Simulation summary

- SrTiO3 in Pm-3m, on the lattice of SrMnO3: PET-OMat-S (machine-learned potential) shear modulus (Hill average) 122.2 GPa, Young's modulus (Hill average) 306.8 GPa, elastic constant C11 385.7 GPa, elastic constant C12 120.0 GPa, elastic constant C44 115.6 GPa, Poisson's ratio (Hill average) 0.255 [measured: SrTiO3 (perovskite, Pm-3m): shear modulus = 117 GPa (isotropic aggregate); unstrained SrTiO3 (Pm-3m): Young's modulus = 285 GPa, Poisson's ratio = 0.237; unstrained SrTiO3 (cubic perovskite, Pm-3m): C11 = 322 GPa (resonant ultrasound spectroscopy), C44 = 123.5 GPa (single crystal, 295 K); unstrained SrTiO3 (cubic, Pm-3m): C12 = 102.7 GPa (single crystal, 298 K)]
- Ni₃PdSi₄ in Pm, under biaxial strain of +2% in the (100) plane: DFT (PBE) volume 13 Å³ per atom
- YLa in P6̄m2, under biaxial strain of +2.4% in the (0001) plane: DFT-LDA density of states within about 0.2 eV of the Fermi level 1.772 states/eV per atom, mean Fermi velocity 2.876 10⁵ m/s, mean in-plane stress, positive in tension 1.556 GPa
- CoZrH₃ in Cmcm, spin-unpolarized: DFT (PBE) density of states within about 0.2 eV of the Fermi level 0.500 states/eV per atom
- Ga₅InN₆ in Cm, ε = +3% along [001], all other strain components zero: DFT (PBEsol) hole mass (harmonic mean over directions) 0.359 m_e, energy relative to the unstrained cell 11.02 meV/atom, uniaxial stress, positive in tension 9.838 GPa
- Pt₂SnSe₆, two-dimensional (2D) nanosheet: DFT-LDA electron affinity 4.5 eV
- ZnGeO₂ in Cmc2₁: DFT (PBE) mean electron mass 0.35 electron masses
- NiSi₂ in Fm3̄m: DFT (PBEsol) density of states at the Fermi level 0.294 states/eV per atom, mean Fermi velocity 6.642 10⁵ m/s, shear modulus (Hill average) 52.79 GPa, Young's modulus (Hill average) 142.7 GPa, elastic constant C11 200.5 GPa, elastic constant C12 139.7 GPa
- Cs₄As₃Cl₃ in Cm, under biaxial strain of -2% in the (001) plane: DFT (PBEsol) energy relative to the unstrained cell 1.621 meV/atom, mean in-plane stress, positive in tension -0.303 GPa
- NbTaO₄ in P2₁/c, -3% uniaxial deformation along [100]: DFT (PBEsol) volume 12 Å³ per atom
- Ir₂CoRuSi₈ in P2/m, -3% uniaxial deformation along [010]: DFT (PBE) lattice constant a 7.099 Å, lattice constant b 3.768 Å, lattice constant c 7.125 Å, density 7.223 g/cm³, mean distance to the nearest neighbour 2.368 Å, shortest distance from Ru to its first shell of neighbours 2.414 Å
- cinnabar-type HgSe: MACE-MPA-0 (machine-learned potential) volume 29 Å³ per atom [measured: HgSe (F-43m): volume = 27.98 Å³/atom (diffraction)]
- Ga₃MnNd in Pnma: DFT (PBE) lattice constant a 8.549 Å, lattice constant b 4.233 Å, lattice constant c 10.73 Å
- GeSiO₄ in F4̄3m, in the unit cell of SnSiO₄: DFT (PBEsol) calculated band gap 1.7 eV
- Ni₂GeSi in Pmn2₁, -2% uniaxial deformation along [100]: PET-OMAD-S (machine-learned potential) energy relative to the unstrained cell 0.753 meV/atom, uniaxial stress, positive in tension -0.963 GPa
- SnBeCTe in I2₁2₁2₁, at 1.5 GPa: DFT (PBEsol) volume 19 Å³ per atom